With MACE-MPA-0+D3(BJ) (machine-learned potential), we obtain for HfSeH2 (R-3m, #166) (-3% biaxial strain in (0001), no Poisson relaxation) a lowest optical-branch frequency at the BZ center (negative for an imaginary mode) of 49.94 cm^-1.
Calculations on barium strontium magnesium antimonide (BaSr3Mg2Sb4) (Cm, #8) with vdW-DF yield a mean atomic volume of 37.4 Å^3/atom.
With r2SCAN, we obtain for TaTiCN (P-6m2, #187) a D(E) averaged from about 0.2 eV below to about 0.2 eV above EF of 0.490 states/eV per atom, a spin polarization near the Fermi level of -1.33 % and a maximum local spin moment of 0.563 Bohr magnetons.
With HSE06, we obtain for Pb4PBiO (I4mm, #107) (keeping the Ba4PBiO lattice) a calculated lowest direct band-gap energy E_dir of 0.774 eV.
Calculations on TaZnAg intermetallic (P4/nmm, #129) (keeping the TaAuAg lattice) with HSE12 yield a calculated Eg of 0.00 eV.
Calculations on dicalcium cuprate (Ca2CuO3) (Immm, #71) with r2SCAN+rVV10 yield a D(E) averaged from about 0.2 eV below to about 0.2 eV above EF of 0.114 states/eV per atom.
Calculations on potassium palladium sulfide (K2PdS2) (Cmc21, #36) with DSH yield a calculated Eg of 3.31 eV.
Calculations on MnCoNi4 (Pmm2) (at 5 GPa) with PET-OMat-S (machine-learned potential) yield a lowest optical-branch frequency at the BZ center (negative for an imaginary mode) of 112.9 cm^-1.
Calculations on ditungsten boride (W2B) (I4/mcm, #140) (ε_biax = +1.5% in the (110) plane) with r2SCAN yield a D(E) averaged from about 0.2 eV below to about 0.2 eV above EF of 0.524 states/eV per atom, an elastic strain energy of 10.34 meV atom⁻¹ and a ⟨σ∥⟩ (tension positive) of 9.010 GPa.
With HSE06, we obtain for Fr2Au2SeS (Amm2, #38) (remark: doubtful: it includes the strain energy of another functional's geometry) an alloy formation enthalpy from the Cmcm parent compounds FrAuSe and FrAuS of 1.850 meV atom⁻¹.
With MGGAC, we obtain for Au3Cu intermetallic (P4/mmm, #123) a D(E) averaged from about 0.2 eV below to about 0.2 eV above EF of 0.267 states/eV per atom and a ⟨vF⟩ of 12.06 10⁵ m/s.
With MACE-MPA-0 (machine-learned potential), we obtain for YHfInGa (F-43m) (remark: doubtful: the cell is unstable against strain in DFT) a C11 of 49.46 GPa, a C12 of 70.04 GPa and a C44 of 18.28 GPa.
Calculations on CaZnAuAl intermetallic (Cmc21, #36) with HSEsol yield a calculated Eg of 0.00 eV.
Calculations on barium lithium zinc germanide (Ba4LiZn3Ge4) (I-42m, #121) with HSEsol yield a D(E) averaged from about 0.4 eV below to about 0.4 eV above EF of 0.284 states/eV per atom.
Calculations on PNO2H6 (C2/m) with optB88-vdW yield a mean atomic volume of 8.5 Å^3/atom. Experimentally, PNO2H6 (Cmme) has a volume of 8.55 Å³/atom (173 K, diffraction).
Calculations on sodium tantalum nitride (NaTaN2) (R-3m, #166) (P = 10 GPa) with r2SCAN yield a lattice parameter along the a axis of 3.082 Å, a c of 16.29 Å, a crystal density of 8.622 g cm⁻³, a mean nearest-neighbour distance of 2.168 Å, a shortest Ta nearest-neighbour distance of 2.088 Å and a maximum distance from Ta to its first-shell neighbors of 2.088 Å. Experiment gives NaTaN2 (R-3m) at ambient pressure a = 3.13, c = 17.013 Å (293 K, powder X-ray diffraction).